Simulation summary

Q: What does GGA-PBEsol give for HfZrO4 [P-4m2] (+1% uniaxial strain along [001])?
A: The energy relative to the unstrained cell is 0.983 meV/atom and the uniaxial stress, positive in tension is 2.739 GPa.

Task: estimate the GGA-PBEsol result for Lu2ScAlO6 [P4/mmm, #123].
Answer: volume 10.9 Å³/atom

Q: What does GGA-PBEsol give for NdOCl [P4/nmm] (+0.5% uniaxial strain along [100])?
A: The volume is 17.5 Å³/atom.
When unstrained NdOCl (P4/nmm) is measured, the volume is 18.25 Å³/atom (diffraction).

Q: What does GGA-PBEsol give for ReO3-type aluminum fluoride (remark: without LO-TO splitting)?
A: The highest zone-center phonon frequency is 661 cm-1.

Task: estimate the PET-OMat-S+D3(BJ) (machine-learned potential) result for BiAgSeTe [R3m, #160].
Answer: volume 26.1 Å³/atom

Q: What does PBEsol+SOC give for beta-cesium chloride ((001)-plane biaxial strain: +2%)?
A: The energy relative to the unstrained cell is 3.052 meV/atom and the mean in-plane stress, positive in tension is 0.652 GPa.

Q: What does LAK give for SiO2 (silica) [I41/amd, #141]?
A: The calculated smallest direct gap is 8.122 eV.
Experiment gives SiO2 (P42/mnm) an optical gap of 8.75 eV (single crystal, 290 K, optical absorption threshold).

Q: What does GGA-PBEsol give for WN (tungsten mononitride) [P63mc, #186]?
A: The volume is 10.0 Å³/atom.
As measured, WN (P-6m2) has a volume of 10.23 Å³/atom (diffraction).

Task: estimate the GFN1-xTB (tight binding) result for GeSi5 [Imm2, #44] (external pressure of 2 GPa) (remark: without LO-TO splitting).
Answer: highest zone-center phonon frequency 459 cm-1

Q: What does GGA-PBE give for AgAlSSe [Cc, #9] ((010)-plane biaxial strain: -1.5%)?
A: The volume is 23.0 Å³/atom.

Task: estimate the GGA-PBEsol result for Zn8S5Se3 [P3m1] (+1% biaxial strain in the (0001) plane).
Answer: lattice constant a 3.900 Å, lattice constant c 25.11 Å, density 4.620 g/cm³, mean distance to the nearest neighbour 2.351 Å, shortest distance from S to its first shell of neighbours 2.317 Å and longest distance from S to its first shell of neighbours 2.361 Å

Task: estimate the PET-OMAD-S (machine-learned potential) result for Fe2GeS2Se [Pc, #7] (uniaxial strain ∥ [001]: -0.8%).
Answer: volume 14.0 Å³/atom